Computed values

According to PBEsol, cubic Na₃AsSe₃ [P2₁3, #198] (-2.4% isotropic strain within the (001) plane) (remark: doubtful) has a me* of 1.86 m_0.
At the r²SCAN level, Be2ZnF6 [C222] shows a formation energy of -3.13 eV/atom.
According to PBEsol, trigonal CuGaS₂ [P3m1, #156] (remark: doubtful: the cell is unstable against strain in DFT) has a C11 of 104.8 GPa, a C12 of 99.31 GPa, a C13 of 65.71 GPa, a C33 of 192.8 GPa and a C44 of 5.07 GPa.
At the r²SCAN level, tetragonal Ni₄Li₃O₄F₃ [I4/mmm, #139] shows a highest spin magnetic moment among all atomic sites of 1.610 μ_B.
At the rev-vdW-DF2 level, tetragonal ZnGeO₂ [P4mm, #99] shows a me* of 0.88 m_0.
At the r²SCAN+rVV10 level, cubic YB₆ [Pm3̄m, #221] shows an incompressibility of 181 GPa. As measured, it has a bulk modulus of 165.9 GPa (cubic CaB6-type, 300 K, synchrotron X-ray diffraction in diamond anvil cell).
According to r²SCAN, tetragonal ZrHfO₄ [P4̄2₁m, #113] has a calculated min. direct gap of 4.341 eV.
At the PET-MAD-S 1.6+D3(BJ) (machine-learned potential) level, orthorhombic HgCs₂Se₂ [Pbam, #55] shows a volume per atom of 40.2 Å3/atom. Experiment gives HgCs2Se2 (Pbam) a volume of 39.83 Å³/atom (100 K, diffraction).
According to LDA, hexagonal GaInCd₂O₅ [P6₃/mmc, #194] ((101̄0) in-plane biaxial strain of +1.6%, no out-of-plane cell relaxation) (remark: doubtful: the gap is so narrow that the bands may be crossed or inverted) has a calculated electronic band gap of 0.02 eV.
At the HSE03 level, a nanosheet of Pb₂SSe shows a calculated electronic band gap of 1.83 eV.
At the PBE level, trigonal Sc₃YLa₂O₉ [P3̄m1, #164] shows a formation energy of -3.26 eV/atom.
At the PBEsol level, hexagonal Au₅Ba [P6/mmm, #191] (under uniaxial strain of +3% in the [11̄00] direction) (remark: doubtful: the k-mesh, or the interpolation on it, may be too coarse) shows an electronic density of states near the Fermi level (within about 0.2 eV) of 0.438 states/eV per atom.
At the PBEsol level, B2 InPd (uniaxially strained by -3% along [110], zero transverse strain) shows an electronic density of states near the Fermi level (within about 0.2 eV) of 0.327 states/eV per atom, a Fermi-surface average of vF of 10.86 10⁵ m/s, a strain energy Es of 11.52 meV/atom and a uniaxial tensile stress (negative in compression) of -7.008 GPa.
According to GFN1-xTB (tight binding), W4Se7S [Cm] (+0.75% shear strain between [001] and [010]) (remark: doubtful) has a me* of 0.63 m_0.
According to PBE, rhombohedral SnPbTe₂ [R3̄m, #166] has a density of 7.108 g cm⁻³, a mean distance to the closest neighbouring atom of 3.221 angstrom, an a-axis length of 4.576 angstrom, a c-axis length of 22.46 angstrom and a ⟨dNN⟩ (Te site, 6-fold coordination) of 3.238 angstrom.
According to MACE-MPA-0 (machine-learned potential), tetragonal Sn₂ZrBa₃O₉ [P4/mmm, #123] has a formation energy of -2.68 eV/atom.
At the PBE level, trigonal Ir₃PdSi₂ [P3̄m1, #164] (P = 3 GPa) shows a volume per atom of 13.9 Å3/atom.
At the r²SCAN level, monoclinic Sn₄AgAuCu₄ [Pm, #6] (remark: doubtful: it includes the strain energy of another functional's geometry) shows a formation energy of 0.09 eV/atom.
According to MACE-MPA-0 (machine-learned potential), orthorhombic NbTaN₂ [Imm2, #44] (under uniaxial strain of +2% in the [001] direction) has a volume per atom of 11.0 Å3/atom.
According to PET-OMAD-S (machine-learned potential), cubic Li₈S₃O [Pm3̄m, #221] (+2.25% isotropic strain within the (001) plane) has a strain energy Es of 4.374 meV/atom and an average in-plane stress (tensile positive) of 2.287 GPa.
According to LDA, trigonal WSeTe [P3̄m1, #164] (P3̄m1-ordered, unlike-pair fraction 0%) (remark: doubtful: it includes the strain energy of another functional's geometry) has a formation energy of -0.31 eV/atom.
At the PBE level, cubic Zn₃Zr [Fm3̄m, #225] (remark: doubtful) shows a lowest Γ-point phonon frequency excluding acoustic modes (imaginary reported as negative) of 133.8 cm-1.
According to LDA+SOC, rocksalt ZrN has an electronic density of states near the Fermi level (within about 0.2 eV) of 0.330 states/eV per atom and a Fermi-surface average of vF of 10.26 10⁵ m/s.
At the HSE06 level, a sheet of WMoS4 shows a calculated min. direct gap of 2.233 eV.